DFT (PBEsol) gives WHfC (space group P3m1, No. 156) (remark: without LO-TO splitting) a highest Γ-point phonon frequency of 654 cm-1.
DFT (PBEsol) predicts that MoTiH (space group Amm2, No. 38) (biaxially strained by -2.4% in the (001) plane, cell otherwise fixed) has a mean nearest-neighbour (NN) spacing of 1.882 angstrom, a minimum first-shell coordination distance d_min of H of 1.767 angstrom and a longest H–neighbour distance in the first coordination sphere of 1.805 angstrom.
DFT (PBEsol) predicts that Al2Hf3Ba3 (space group P-4m2, No. 115) (under an applied pressure of 6 GPa) has a lattice parameter a of 4.685 angstrom, a c-axis length of 8.950 angstrom, a calculated density of 8.467 g/cm^3, a mean nearest-neighbour (NN) spacing of 3.137 angstrom, a minimum first-shell coordination distance d_min of Hf of 3.035 angstrom and a longest Hf–neighbour distance in the first coordination sphere of 3.312 angstrom.
HSE06 hybrid DFT predicts that BAlP2 (space group P-4m2, No. 115) has a computed electronic band gap of 1.5 eV.
r2SCAN meta-GGA gives Be2HgCdS4 (space group P3m1, No. 156) a frequency of the lowest Γ-point optical mode (negative values denote imaginary frequencies) of 32.03 cm-1, an average high-frequency dielectric constant of 5.885 and a long-wavelength index of refraction (isotropic average) of 2.426.
DFT (PBE) predicts that Ti3La2K2O10 (space group I4/mmm, No. 139) ((110) in-plane biaxial strain of +0.8%) has a lattice strain perpendicular to the (110) planes of -0.393 %.
PET-OMat-S (machine-learned potential) predicts that CoMgO2 (space group P3m1, No. 156) has a frequency of the lowest Γ-point optical mode (negative values denote imaginary frequencies) of 56.57 cm-1.
SevenNet-l3i5 (machine-learned potential) gives WNbCN (space group Pmn2_1, No. 31) a mean atomic volume of 11 A^3/atom.
rev-vdW-DF2 predicts that GeSe (germanium selenide) (space group Cmcm, No. 63) has a lattice parameter a of 4.018 angstrom, a lattice parameter b of 11.29 angstrom, a c-axis length of 4.052 angstrom, a calculated density of 5.482 g/cm^3 and a mean nearest-neighbour (NN) spacing of 2.529 angstrom. Measurements on GeSe (Pnma) find a density of 5.6 g/cm³.
DFT (PBEsol) predicts that Y2Sr2CP2 (space group P-6m2, No. 187) has a lattice parameter a of 4.132 angstrom, a c-axis length of 12.41 angstrom, a calculated density of 3.865 g/cm^3, a mean nearest-neighbour (NN) spacing of 2.724 angstrom, a minimum first-shell coordination distance d_min of Y of 2.385 angstrom and a longest Y–neighbour distance in the first coordination sphere of 2.900 angstrom.
DFT (PBE) predicts that CoPd2Au2Cu (space group Pm) (-2% biaxial strain in the (001) plane) has a density of electronic states g(E) within roughly 0.2 eV on either side of the Fermi level of 0.859 states/eV per atom, a spin polarisation near the Fermi level of -56.55 %, a largest atomic spin magnetic moment of 1.935 Bohr magnetons, a strain energy of 10.78 meV per atom and an average in-plane stress (tensile positive) of -5.786 GPa.
r2SCAN meta-GGA gives cubic BiFeO3 a mean atomic volume of 12 A^3/atom. When BiFeO3 (R3c) is measured, the volume is 12.47 Å³/atom (295 K, diffraction).
GW (G₀W₀@PBE) predicts that tetragonal zinc fluoride (remark: doubtful: the result may have an error that comes from the set-up or the analysis) has a computed electronic band gap of 6.2 eV. Experimentally, it has a band gap of 7.0 eV.
DFT (PBE) predicts that Pt2Ni2GeSi3 (space group Pm) (-1% biaxial strain in the (100) plane) has a mean atomic volume of 14 A^3/atom.
DFT (PBEsol) gives AlFe3Si (space group Pm-3m, No. 221) (remark: doubtful) a density of electronic states g(E) within roughly 0.2 eV on either side of the Fermi level of 0.636 states/eV per atom and a spin polarisation near the Fermi level of 0.39 %.
HSE06@PBE predicts that In2Si2O7 (space group C2/m) (on the lattice of In2Ge2O7) has a computed electronic band gap of 4.0 eV.
GW (G₀W₀@PBE) gives CuAu-I AlGaAs2 a computed electronic band gap of 1.9 eV.
PET-MAD-S 1.6 (machine-learned potential) gives Ag5V4 (space group I4/mmm, No. 139) a stiffness matrix element C11 of 116.5 GPa, a stiffness matrix element C12 of 126.8 GPa, a stiffness matrix element C13 of 95.92 GPa, a stiffness matrix element C33 of 164.7 GPa and a stiffness matrix element C44 of 69.87 GPa.
r2SCAN meta-GGA predicts that VMoN2 (space group P-6m2) (+2% biaxial strain in the (0001) plane) has a mean atomic volume of 10 A^3/atom.
DFT (PBEsol) predicts that Ba6AgIn (space group P-6m2) has a frequency of the lowest Γ-point optical mode (negative values denote imaginary frequencies) of -43.92 cm-1.
DFT (PBEsol) predicts that WInAl5O12 (space group P1, No. 1) ((001) in-plane biaxial strain of -0.5%) has an electron effective mass m* of 2.79 m_e.
PET-MAD-S 1.6 (machine-learned potential) gives Pt2GeSi (space group Pmn2_1, No. 31) ((010) in-plane biaxial strain of +1.5%) a mean atomic volume of 16 A^3/atom.
DFT (PBEsol) gives MgZnSiO4 (space group Imma) (+2.4% uniaxial strain along [001]) a longest O–neighbour distance in the first coordination sphere of 1.678 angstrom and a mean strain normal to the load axis of -0.697 %.
DFT (PBE) gives Pb2ZrTiO6 (space group Pmm2) a mean atomic volume of 14 A^3/atom.